Calculations on ZnNiO2 in Pmmm, orthorhombic with CAM-B3LYP yield a theoretical bandgap of 6.42 eV.
As measured, unstrained GaS (beta polytype, hexagonal, P63/mmc) has a band gap of 2.53 eV (300 K, photomodulated reflectance). Calculations on β-GaS in P63/mmc (+1.5% uniaxial strain along [11-20], other dimensions held) with r2SCAN+D3(BJ) yield a theoretical bandgap of 1.84 eV.
Measurements on unstrained TiB2 (P6/mmm) find a band gap of 0 eV (a metal, no gap). Calculations on AlB2-type TiB2 in P6/mmm, hexagonal (+2.4% uniaxial strain along [11-20]) with rSCAN yield a theoretical bandgap of 0.00 eV.
With PBEsol+DMFT, we obtain for Mn5Tl2Al in I4/mmm, tetragonal (remark: not the ground state) a theoretical bandgap of 0.00 eV.
With HSE06, we obtain for MnCoSe2 in P-4m2, tetragonal (remark: doubtful) a theoretical bandgap of 0.41 eV.
Measurements on unstrained Sr3Ti2O7 (layered perovskite, I4/mmm) find a band gap of 3.2 eV. With HSE06, we obtain for n = 2 Ruddlesden–Popper Sr3Ti2O7 (-1.5% biaxial strain in the (110) plane) a theoretical bandgap of 3.41 eV.
Calculations on PbSnBi2 in Fm-3m, cubic with HSE06 yield a theoretical bandgap of 0.00 eV.
Calculations on HfTi2S4Se2 in P-3m1, trigonal (on the lattice of HfZr2S4Se2) with HSE06+D3(BJ) yield a theoretical bandgap of 1.05 eV.
With DD-PBE0, we obtain for NaGaCl3Br in P1, triclinic a theoretical bandgap of 7.22 eV.
With sX-LDA, we obtain for BaSrO4 in C2/m (at 16 GPa) a theoretical bandgap of 4.00 eV.
Calculations on C2H6Mg in P21/c with r2SCAN yield a theoretical bandgap of 3.01 eV.
With TM, we obtain for HfZr2SnTe8 in P2/m a theoretical bandgap of 0.00 eV.
With r2SCAN, we obtain for Ti4TaC5 in I4/m, tetragonal (at 15 GPa) a theoretical bandgap of 0.00 eV.
Calculations on Cs2AuSb in Cmcm, orthorhombic with DD-r2SCANH yield a theoretical bandgap of 1.93 eV.
With LDA, we obtain for cubic ZrCuF6 a theoretical bandgap of 0.00 eV.
Measurements on Ne (solid, Fm-3m) find a band gap of 21.42 eV (exciton absorption spectrum). Calculations on Ne in Im-3m, cubic with LDA yield a theoretical bandgap of 11.92 eV.
With HSE06+D3, we obtain for CCl2F2 in Fdd2, orthorhombic (at 3 GPa) a theoretical bandgap of 7.50 eV.
With optB88-vdW, we obtain for HfTiNi in Pnma, orthorhombic a theoretical bandgap of 0.00 eV.
Calculations on Mg5Zr4 in I4/mmm, tetragonal (+2% biaxial strain in the (110) plane) with r2SCAN+D3(BJ) yield a theoretical bandgap of 0.00 eV.
With r2SCAN0, we obtain for PbMg2Se2Te in P3m1, trigonal a theoretical bandgap of 1.97 eV.
Calculations on V5MnCo4 in P4/mmm, tetragonal with r2SCAN (remark: doubtful) yield a theoretical bandgap of 0.00 eV.
With HSE06, we obtain for Mg2LuSbO6 in R3, rhombohedral a theoretical bandgap of 5.25 eV.
Calculations on MgAu2SnS4 in I-42m, tetragonal with PBEsol0 yield a theoretical bandgap of 1.13 eV.
With PBEsol, we obtain for Co2Au10InSn3 in Cm, monoclinic (spins alternating (110) planes) a theoretical bandgap of 0.00 eV.